* CaMn4O8 [P-1]: Boltzmann equation in the hybrid HSE06 relative coherence contribution to the lattice thermal conductivity at 300 K (BTE, HSE06) 4.81 %, mean frequency-normalised phonon linewidth at 300 K from HSE06 Boltzmann transport 1.65 %
* Sc2SiS [Cmcm]: Boltzmann equation in the hybrid HSE06 relative coherence contribution to the lattice thermal conductivity at 300 K (BTE, HSE06) 1.04 %, mean phonon Γ/ω (HSE06, 300 K) 0.6 %
* Ni2AuTeO6 [P1]: Boltzmann equation in the hybrid HSE06 relative coherence contribution to the lattice thermal conductivity at 300 K (BTE, HSE06) 3.62 %, mean frequency-normalised phonon linewidth at 300 K from HSE06 Boltzmann transport 2.04 %
* wurtz-stannite Cu2MgSiSe4: Boltzmann equation in the hybrid HSE06 relative coherence contribution to the lattice thermal conductivity at 300 K (BTE, HSE06) 4.12 %, κL anisotropy (max/min) at 300 K from the HSE06 phonon BTE 1.28, lowest principal lattice thermal conductivity (LTC) at 300 K from an HSE06 phonon BTE calculation 2.80 W/(m·K), mean phonon Γ/ω (HSE06, 300 K) 2.6 %, mean phonon thermal conductivity at 300 K from Boltzmann transport with the HSE06 hybrid functional 3.27 W/(m·K)
* m-HfO2: Boltzmann equation in the hybrid HSE06 relative coherence contribution to the lattice thermal conductivity at 300 K (BTE, HSE06) 2.89 %, κL anisotropy (max/min) at 300 K from the HSE06 phonon BTE 1.22, lowest principal lattice thermal conductivity (LTC) at 300 K from an HSE06 phonon BTE calculation 10.44 W/(m·K), mean frequency-normalised phonon linewidth at 300 K from HSE06 Boltzmann transport 1.43 %, mean phonon thermal conductivity at 300 K from Boltzmann transport with the HSE06 hybrid functional 11.96 W/(m·K), average lattice thermal conductivity at 300 K for a grain size of 20 nm (HSE06) 5.11 W/(m·K); vs expt.: thermal conductivity 1.14 W/(m K) (monoclinic)
* In2VO5 [Pna2_1]: Boltzmann equation in the hybrid HSE06 relative coherence contribution to the lattice thermal conductivity at 300 K (BTE, HSE06) 15.60 %, mean frequency-normalised phonon linewidth at 300 K from HSE06 Boltzmann transport 3.37 %
* YInN2 [Pmma]: Boltzmann equation in the hybrid HSE06 relative coherence contribution to the lattice thermal conductivity at 300 K (BTE, HSE06) 1.00 %, κL anisotropy (max/min) at 300 K from the HSE06 phonon BTE 2.06, lowest principal lattice thermal conductivity (LTC) at 300 K from an HSE06 phonon BTE calculation 11.88 W/(m·K), mean frequency-normalised phonon linewidth at 300 K from HSE06 Boltzmann transport 2.40 %, κl,avg (HSE06, T = 300 K) 17.3 W/(m·K)
* ordered Ga0.75Al0.25N [Pm]: Boltzmann equation in the hybrid HSE06 relative coherence contribution to the lattice thermal conductivity at 300 K (BTE, HSE06) 0.05 %, κL anisotropy (max/min) at 300 K from the HSE06 phonon BTE 1.30, lowest principal lattice thermal conductivity (LTC) at 300 K from an HSE06 phonon BTE calculation 128.55 W/(m·K), mean frequency-normalised phonon linewidth at 300 K from HSE06 Boltzmann transport 0.30 %, κl,avg (HSE06, T = 300 K) 143.6 W/(m·K)
* BaCuInF7 [C2/c]: Boltzmann equation in the hybrid HSE06 relative coherence contribution to the lattice thermal conductivity at 300 K (BTE, HSE06) 29.86 %, mean phonon Γ/ω (HSE06, 300 K) 4.8 %
* Li4SrP2 [R-3m]: Boltzmann equation in the hybrid HSE06 relative coherence contribution to the lattice thermal conductivity at 300 K (BTE, HSE06) 5.79 %, κL anisotropy (max/min) at 300 K from the HSE06 phonon BTE 1.47, lowest principal lattice thermal conductivity (LTC) at 300 K from an HSE06 phonon BTE calculation 2.96 W/(m·K), mean frequency-normalised phonon linewidth at 300 K from HSE06 Boltzmann transport 2.24 %, κl,avg (HSE06, T = 300 K) 3.88 W/(m·K)
* Ca4Nb2O9 [P-3c1]: Boltzmann equation in the hybrid HSE06 relative coherence contribution to the lattice thermal conductivity at 300 K (BTE, HSE06) 14.30 %, κL anisotropy (max/min) at 300 K from the HSE06 phonon BTE 1.16, lowest principal lattice thermal conductivity (LTC) at 300 K from an HSE06 phonon BTE calculation 3.94 W/(m·K), mean phonon Γ/ω (HSE06, 300 K) 2.4 %, κl,avg (HSE06, T = 300 K) 4.16 W/(m·K)
* BaY2NiO5 [Immm]: Boltzmann equation in the hybrid HSE06 relative coherence contribution to the lattice thermal conductivity at 300 K (BTE, HSE06) 18.00 %, mean phonon Γ/ω (HSE06, 300 K) 5.5 %
* Hf2N2S [Immm]: Boltzmann equation in the hybrid HSE06 relative coherence contribution to the lattice thermal conductivity at 300 K (BTE, HSE06) 0.72 %, κL anisotropy (max/min) at 300 K from the HSE06 phonon BTE 2.39, lowest principal lattice thermal conductivity (LTC) at 300 K from an HSE06 phonon BTE calculation 8.45 W/(m·K), mean frequency-normalised phonon linewidth at 300 K from HSE06 Boltzmann transport 1.53 %, mean phonon thermal conductivity at 300 K from Boltzmann transport with the HSE06 hybrid functional 15.78 W/(m·K), average lattice thermal conductivity at 300 K for a grain size of 20 nm (HSE06) 5.4 W/(m·K)
* protoenstatite (MgSiO3): Boltzmann equation in the hybrid HSE06 relative coherence contribution to the lattice thermal conductivity at 300 K (BTE, HSE06) 18.09 %, κL anisotropy (max/min) at 300 K from the HSE06 phonon BTE 2.53, lowest principal lattice thermal conductivity (LTC) at 300 K from an HSE06 phonon BTE calculation 2.97 W/(m·K), mean phonon Γ/ω (HSE06, 300 K) 1.8 %, mean phonon thermal conductivity at 300 K from Boltzmann transport with the HSE06 hybrid functional 4.54 W/(m·K); vs expt.: MgSiO3 (enstatite, Pbca): thermal conductivity 4.34 W/(m K) (293 K)
* alpha-Zn2V2O7 [C2/c]: Boltzmann equation in the hybrid HSE06 relative coherence contribution to the lattice thermal conductivity at 300 K (BTE, HSE06) 19.00 %, κL anisotropy (max/min) at 300 K from the HSE06 phonon BTE 1.37, lowest principal lattice thermal conductivity (LTC) at 300 K from an HSE06 phonon BTE calculation 2.41 W/(m·K), mean frequency-normalised phonon linewidth at 300 K from HSE06 Boltzmann transport 3.80 %, κl,avg (HSE06, T = 300 K) 2.84 W/(m·K)
* clinopyroxene MgGeO3 [C2/c]: Boltzmann equation in the hybrid HSE06 relative coherence contribution to the lattice thermal conductivity at 300 K (BTE, HSE06) 4.85 %, κL anisotropy (max/min) at 300 K from the HSE06 phonon BTE 1.94, lowest principal lattice thermal conductivity (LTC) at 300 K from an HSE06 phonon BTE calculation 8.00 W/(m·K), mean frequency-normalised phonon linewidth at 300 K from HSE06 Boltzmann transport 1.26 %, κl,avg (HSE06, T = 300 K) 10.53 W/(m·K)
* CaNi3(CO3)4 [R32]: Boltzmann equation in the hybrid HSE06 relative coherence contribution to the lattice thermal conductivity at 300 K (BTE, HSE06) 15.74 %, mean frequency-normalised phonon linewidth at 300 K from HSE06 Boltzmann transport 2.60 %
* In2AlN3 [Cmc21]: Boltzmann equation in the hybrid HSE06 relative coherence contribution to the lattice thermal conductivity at 300 K (BTE, HSE06) 0.16 %, κL anisotropy (max/min) at 300 K from the HSE06 phonon BTE 1.18, lowest principal lattice thermal conductivity (LTC) at 300 K from an HSE06 phonon BTE calculation 47.77 W/(m·K), mean frequency-normalised phonon linewidth at 300 K from HSE06 Boltzmann transport 0.36 %, κl,avg (HSE06, T = 300 K) 52.8 W/(m·K)
* zircon GdVO4: Boltzmann equation in the hybrid HSE06 relative coherence contribution to the lattice thermal conductivity at 300 K (BTE, HSE06) 5.00 %, mean phonon Γ/ω (HSE06, 300 K) 1.9 %
* Ag2CdGeTe4 [I-4]: Boltzmann equation in the hybrid HSE06 relative coherence contribution to the lattice thermal conductivity at 300 K (BTE, HSE06) 7.00 %, κL anisotropy (max/min) at 300 K from the HSE06 phonon BTE 1.05, lowest principal lattice thermal conductivity (LTC) at 300 K from an HSE06 phonon BTE calculation 1.24 W/(m·K), mean frequency-normalised phonon linewidth at 300 K from HSE06 Boltzmann transport 4.60 %, κl,avg (HSE06, T = 300 K) 1.3 W/(m·K)
* AgIn2SbTe2 [I-4m2]: Boltzmann equation in the hybrid HSE06 relative coherence contribution to the lattice thermal conductivity at 300 K (BTE, HSE06) 2.14 %, κL anisotropy (max/min) at 300 K from the HSE06 phonon BTE 1.64, lowest principal lattice thermal conductivity (LTC) at 300 K from an HSE06 phonon BTE calculation 2.16 W/(m·K), mean phonon Γ/ω (HSE06, 300 K) 3.0 %, κl,avg (HSE06, T = 300 K) 3.07 W/(m·K)
* α-SrSiO3 [C2/c]: Boltzmann equation in the hybrid HSE06 relative coherence contribution to the lattice thermal conductivity at 300 K (BTE, HSE06) 15.15 %, κL anisotropy (max/min) at 300 K from the HSE06 phonon BTE 1.40, lowest principal lattice thermal conductivity (LTC) at 300 K from an HSE06 phonon BTE calculation 2.06 W/(m·K), mean phonon Γ/ω (HSE06, 300 K) 2.8 %, mean phonon thermal conductivity at 300 K from Boltzmann transport with the HSE06 hybrid functional 2.36 W/(m·K)
* Zn2Sn2AsP3 [C2]: Boltzmann equation in the hybrid HSE06 relative coherence contribution to the lattice thermal conductivity at 300 K (BTE, HSE06) 0.26 %, κL anisotropy (max/min) at 300 K from the HSE06 phonon BTE 1.19, lowest principal lattice thermal conductivity (LTC) at 300 K from an HSE06 phonon BTE calculation 23.41 W/(m·K), mean frequency-normalised phonon linewidth at 300 K from HSE06 Boltzmann transport 0.61 %, κl,avg (HSE06, T = 300 K) 25.73 W/(m·K); vs expt.: ZnSnP1.5As0.5 (alloy, I-42d): thermal conductivity 2.2 W/(m K) (300 K, flash thermal diffusivity)
* Rb2InGe4As7 [Cm]: Boltzmann equation in the hybrid HSE06 relative coherence contribution to the lattice thermal conductivity at 300 K (BTE, HSE06) 6.00 %, mean frequency-normalised phonon linewidth at 300 K from HSE06 Boltzmann transport 1.70 %, κl,avg (HSE06, T = 300 K) 1.3 W/(m·K)
* CuBS2 [I-42d]: Boltzmann equation in the hybrid HSE06 relative coherence contribution to the lattice thermal conductivity at 300 K (BTE, HSE06) 2.17 %, κL anisotropy (max/min) at 300 K from the HSE06 phonon BTE 1.18, lowest principal lattice thermal conductivity (LTC) at 300 K from an HSE06 phonon BTE calculation 10.24 W/(m·K), mean frequency-normalised phonon linewidth at 300 K from HSE06 Boltzmann transport 1.78 %, κl,avg (HSE06, T = 300 K) 10.84 W/(m·K)
* Ca3Al2O6 [I4/mmm]: Boltzmann equation in the hybrid HSE06 relative coherence contribution to the lattice thermal conductivity at 300 K (BTE, HSE06) 12.08 %, κL anisotropy (max/min) at 300 K from the HSE06 phonon BTE 1.84, lowest principal lattice thermal conductivity (LTC) at 300 K from an HSE06 phonon BTE calculation 4.37 W/(m·K), mean phonon Γ/ω (HSE06, 300 K) 2.9 %, κl,avg (HSE06, T = 300 K) 6.82 W/(m·K)
* alpha-B2O3: Boltzmann equation in the hybrid HSE06 relative coherence contribution to the lattice thermal conductivity at 300 K (BTE, HSE06) 5.72 %, κL anisotropy (max/min) at 300 K from the HSE06 phonon BTE 2.44, lowest principal lattice thermal conductivity (LTC) at 300 K from an HSE06 phonon BTE calculation 3.57 W/(m·K), mean frequency-normalised phonon linewidth at 300 K from HSE06 Boltzmann transport 1.51 %, κl,avg (HSE06, T = 300 K) 6.98 W/(m·K); vs expt.: B2O3 (amorphous): thermal conductivity 0.52 W/(m K) (298 K, hot-wire)
* tapiolite FeTa2O6: Boltzmann equation in the hybrid HSE06 relative coherence contribution to the lattice thermal conductivity at 300 K (BTE, HSE06) 10.66 %, mean frequency-normalised phonon linewidth at 300 K from HSE06 Boltzmann transport 3.10 %
* CuGeAsTe [R3m]: Boltzmann equation in the hybrid HSE06 relative coherence contribution to the lattice thermal conductivity at 300 K (BTE, HSE06) 0.43 %, mean frequency-normalised phonon linewidth at 300 K from HSE06 Boltzmann transport 0.92 %
* Cs2PtC2 [P-3m1]: Boltzmann equation in the hybrid HSE06 relative coherence contribution to the lattice thermal conductivity at 300 K (BTE, HSE06) 2.27 %, κL anisotropy (max/min) at 300 K from the HSE06 phonon BTE 15.24, lowest principal lattice thermal conductivity (LTC) at 300 K from an HSE06 phonon BTE calculation 1.02 W/(m·K), mean frequency-normalised phonon linewidth at 300 K from HSE06 Boltzmann transport 2.84 %, κl,avg (HSE06, T = 300 K) 5.9 W/(m·K)
* Zn2TaN3 [Cmc2_1]: Boltzmann equation in the hybrid HSE06 relative coherence contribution to the lattice thermal conductivity at 300 K (BTE, HSE06) 0.87 %, κL anisotropy (max/min) at 300 K from the HSE06 phonon BTE 1.17, κL along the lowest-κL direction (HSE06, 300 K) 20.5 W/(m·K), mean frequency-normalised phonon linewidth at 300 K from HSE06 Boltzmann transport 0.98 %, mean phonon thermal conductivity at 300 K from Boltzmann transport with the HSE06 hybrid functional 21.86 W/(m·K)
* monoclinic Y2O3 [C2/m]: Boltzmann equation in the hybrid HSE06 relative coherence contribution to the lattice thermal conductivity at 300 K (BTE, HSE06) 13.28 %, κL anisotropy (max/min) at 300 K from the HSE06 phonon BTE 1.34, lowest principal lattice thermal conductivity (LTC) at 300 K from an HSE06 phonon BTE calculation 3.93 W/(m·K), mean phonon Γ/ω (HSE06, 300 K) 3.7 %, mean phonon thermal conductivity at 300 K from Boltzmann transport with the HSE06 hybrid functional 4.52 W/(m·K); vs expt.: Y2O3 (Ia-3): thermal conductivity 12.8 W/(m K) (295 K)